Calculated properties

Crystal & Symmetry & Case & lab value & Theory & Calculated electronic band gap [eV] \\
\hline
HfPdFeGa & I-4m2 & +2.4% shear strain between [001] and [110] & - & MGGAC & 0.0 \\
magnesium metagermanate ilmenite & - & ε_[1-100] = -1.5%, uniaxial & unstrained MgGeO3 (Pbca): optical gap = 5.68 eV (polycrystal, 295 K, diffuse reflectance) & DD-RSH-CAM & 7.9 \\